Calculated properties

With DFT-PBE, we obtain for a (001) slab of B1 yttrium monoselenide (17.1-Å-thick slab) a near-Fermi-level density of states (DOS, window half-width ≈ 0.2 eV) of 0.450 states/eV per atom.
Calculations on In3GaSe3S in P3m1 with r²SCAN+D3(BJ) yield a cell parameter a of 3.914 Å and a unit cell dimension c of 16.62 Å.
With PBE+D3(BJ), we obtain for a (11-20) slab of trigonal CdHgZnTe3 in P3m1, trigonal (4.5-Å-thick slab) a calculated band-gap energy of 2.1 eV.
With PBE+D3(BJ), we obtain for rhombohedral NbSSe in R3m, rhombohedral a ΔHf of -1.0 eV atom⁻¹.
Calculations on a sheet of InSb3Se3TeS2 with LAK (remark: doubtful: it includes the strain energy of another functional's geometry) yield a mixing enthalpy ΔH_mix with respect to InSb3Se3Te3 and InSb3Se3S3 in the same 2D structure of 33.29 meV atom⁻¹.
Calculations on rhombohedral carbon (C) in R-3m, rhombohedral with DFT (LDA) yield an atomic volume of 9 Å³ per atom. In the lab, C (Fd-3m) shows a volume of 5.67 Å³/atom (313 K, diffraction).
Calculations on B1 yttrium(III) nitride with PET-OMat-S (machine-learned potential) yield a polycrystalline longitudinal sound velocity of 7.336 km s⁻¹, a transverse wave speed cT in a polycrystalline solid of 4.526 km s⁻¹ and a θD from the mean sound velocity of 606.2 K.
With PET-OMat-S (machine-learned potential), we obtain for trigonal Hf5TiN6 in P-3m1, trigonal an elastic stiffness c44 of 170.0 GPa and a ν (Hill average) of 0.262.
With DFT-PBE, we obtain for a (11-20) slab of rhombohedral CdSnS3 in R-3, rhombohedral (6.6-Å-thick slab) a surface energy σ of 0.2 J/m².
Calculations on trigonal Hg2Sb2Te5 in P-3m1, trigonal with PBE+D3(BJ) yield a cell parameter a of 4.318 Å and a unit cell dimension c of 16.48 Å.
Calculations on a neutral S vacancy in trigonal Mg2STe in P3m1, trigonal (periodic cell with 36 atoms) with DFT-HSE06 yield a calculated largest gap near EF of 2.195 eV and a calculated electronic gap between occupied and empty levels of 2.195 eV.
Calculations on a (010) slab of orthorhombic HfZrSi2 in Pmc21, orthorhombic (5.3-Å-thick slab) with DFT-PBE yield a nearest-neighbor distance averaged over all atoms of 2.568 Å, a geometric slab thickness excluding atomic radii of 4.220 Å and a minimum atomic pair distance r_min of 2.427 Å.
Calculations on Ge-site As (site 6 of 6) in triclinic SiGe in P1, triclinic (1 out of 24) with DFT (LDA) (remark: doubtful: it includes the strain energy of another functional's geometry) yield a substitution energy E_sub of 0.4 eV.
With HSE06@PBE, we obtain for a (110) slab of zinc-blende ZnS in F-43m, cubic (7.6-Å-thick slab) a calculated band-gap energy of 3.7 eV. When bulk ZnS (β, F-43m) is measured, the band gap is 3.6 eV (0 K).
Calculations on a sheet of W2MoTe2SSe3 with PBE+rVV10L (remark: doubtful: it includes the strain energy of another functional's geometry) yield a mixing enthalpy ΔH_mix with respect to W2MoS3Se3 and W2MoTe3Se3 in the same 2D structure of 2.885 meV atom⁻¹.
Calculations on TiSe in Pnma with PET-OMat-S (machine-learned potential) yield an atomic volume of 18 Å³ per atom. Measurements on it find a volume of 17.56 Å³/atom (diffraction).
With DFT-PBEsol, we obtain for monoclinic Cs2NaLiH4O4 in Cm, monoclinic (remark: doubtful: the cell and its end members may not have kept one structure) an E_mix (ref. CsNaH2O2 and CsLiH2O2, both Pm) of -2.471 meV atom⁻¹.
With DFT-PBE, we obtain for a (11-20) slab of hexagonal NiFe in P-6m2, hexagonal (7.4-Å-thick slab) a total magnetic moment per atom of 1.7 μB/atom.
Calculations on a (010) slab of orthorhombic ZrPtSi in Pnma, orthorhombic (7.8-Å-thick slab) with DFT-HSE06 yield a calculated band-gap energy of 0.0 eV.
With DFT-r2SCAN, we obtain for a neutral Sb vacancy in tetragonal ThSbSe in P4/nmm, tetragonal (periodic cell with 24 atoms) a near-Fermi-level density of states (DOS, window half-width ≈ 0.4 eV) of 0.496 states/eV per atom.
With DFT-PBE, we obtain for InGaAlP3 in P3m1 a calculated smallest direct gap of 1.004 eV.
With DFT-r2SCAN, we obtain for tetragonal Sr2Ca2AsPBr2 in I4/mmm, tetragonal (remark: doubtful: it includes the strain energy of another functional's geometry) an E_mix (ref. SrCaAsBr and SrCaPBr, both P4/mmm) of -0.218 meV atom⁻¹.
Calculations on cubic CsRbSb2O6 in Fm-3m, cubic with SevenNet-0 (machine-learned potential) yield a ΔHf of -1.3 eV atom⁻¹.
Calculations on a (11-20) slab of rhombohedral InAlSb2 in R3m, rhombohedral (9.1-Å-thick slab) with DFT (LDA) (remark: doubtful: it includes the strain energy of another functional's geometry) yield a surface energy σ of 0.6 J/m².
Calculations on a (11-20) slab of trigonal GaAlN2 in P3m1, trigonal (9.4-Å-thick slab) with DFT (LDA) (remark: doubtful: it includes the strain energy of another functional's geometry) yield a surface energy σ of 2.3 J/m².
With DFT-PBEsol, we obtain for a (001) film of ScN (about 11 Å thick) a calculated band-gap energy of 0.0 eV.
Calculations on the (11-20) surface of WMo2C3 in P-6m2 (8.6 Å film) with DFT (LDA) yield a work function φ of 4.7 eV.
With DFT-PBEsol, we obtain for rhombohedral RuCoAl4 in R-3m, rhombohedral a cell parameter a of 4.036 Å, a unit cell dimension c of 19.83 Å, a ρ of 4.771 g cm⁻³, a nearest-neighbor distance averaged over all atoms of 2.438 Å and a minimum atomic pair distance r_min of 2.409 Å.
With PET-OMat-S (machine-learned potential), we obtain for the (11-20) surface of GdInN2 in R-3m (3.5 Å film) a surface energy σ of 1.2 J/m².
With DFT-PBEsol, we obtain for monoclinic BaNCSCl in P21/m, monoclinic a calculated smallest direct gap of 4.036 eV.
Calculations on the (100) surface of PtRu2GaAl2 in Cmmm (6.4 Å film) with DFT-PBE yield a surface energy σ of 1.9 J/m².
With DFT-PBE, we obtain for N-site O (site 5 of 6) in trigonal ScInAlN3 in P3m1, trigonal (1 out of 24) a substitution energy E_sub of -2.6 eV.